BaCeI4 (C2/c): calculated and measured properties

Volume: calculated: r2SCAN+U 42.34 Å³/atom | experiment: 40.05 Å³/atom (diffraction)